formula; space group; case; theory; result; experimental value
Pb3Zn3V2TeO14; P321; -; DFT-r2SCAN; "lattice parameter along the a axis 8.636 Å; c-axis lattice parameter 5.190 Å"; a = 8.608, c = 5.186 Å (293 K, diffraction)
RuRhZnSn; F-43m; Ag on the Zn site, substituted fraction x = 1/8; DFT-r2SCAN; "lattice parameter along the a axis 6.214 Å; ⟨d⟩ from the doped site to its 8 NNs 2.746 Å; change in cell volume per atom 0.895 %"; -
alpha-PbO2; Pbcn; Ni on the Pb site, substituted fraction x = 1/8; DFT-r2SCAN; "lattice parameter along the a axis 4.946 Å; b lattice parameter 5.847 Å; c-axis lattice parameter 5.378 Å; ⟨d⟩ from the doped site to its 6 NNs 1.914 Å; change in cell volume per atom -5.460 %"; -
AgCu7; P2/m; -; DFT-r2SCAN; "lattice parameter along the a axis 4.469 Å; b lattice parameter 2.604 Å; c-axis lattice parameter 8.553 Å"; -
AlB2-type MgB2; P6/mmm; Ni on the Mg site, substituted fraction x = 1/8; DFT-r2SCAN; "lattice parameter along the a axis 3.050 Å; c-axis lattice parameter 3.449 Å; ⟨d⟩ from the doped site to its 12 NNs 2.434 Å; change in cell volume per atom -2.892 %"; -
Pt3Cu2; P-3m1; -; DFT-r2SCAN; "lattice parameter along the a axis 2.714 Å; c-axis lattice parameter 10.96 Å"; -
Ti6MnP2; P31m; -; DFT-r2SCAN; "lattice parameter along the a axis 6.821 Å; c-axis lattice parameter 3.292 Å"; -
BaV2P2; I4/mmm; C substituting for P, 1 in 10; DFT-r2SCAN; "lattice parameter along the a axis 3.797 Å; c-axis lattice parameter 13.53 Å; ⟨d⟩ from the doped site to its 4 NNs 2.022 Å; change in cell volume per atom -1.239 %"; -
Co2Ni3Si10; I4/mmm; Ge on the Si site (site 1 of 3), 2.5% Ge doping; DFT-r2SCAN; "lattice parameter along the a axis 3.775 Å; c-axis lattice parameter 26.79 Å; ⟨d⟩ from the doped site to its 10 NNs 2.557 Å; change in cell volume per atom 0.367 %"; -
Y5Zr3N8; R-3m; Ta on the Zr site, substituted fraction x = 1/6; DFT-r2SCAN; "lattice parameter along the a axis 6.694 Å; c-axis lattice parameter 16.49 Å; ⟨d⟩ from the doped site to its 6 NNs 2.239 Å; change in cell volume per atom -1.091 %"; -
Cu2ZnSiSSe3; Cm; In substituting for Zn, 1 in 4; DFT-r2SCAN; "lattice parameter along the a axis 7.871 Å; b lattice parameter 7.825 Å; c-axis lattice parameter 6.654 Å; ⟨d⟩ from the doped site to its 4 NNs 2.711 Å; change in cell volume per atom 2.615 %"; -
Ta4CuGa; P4/mcc; W on the Ta site, substituted fraction x = 1/16; DFT-r2SCAN; "lattice parameter along the a axis 6.241 Å; c-axis lattice parameter 5.005 Å; ⟨d⟩ from the doped site to its 5 NNs 2.656 Å; change in cell volume per atom -0.634 %"; -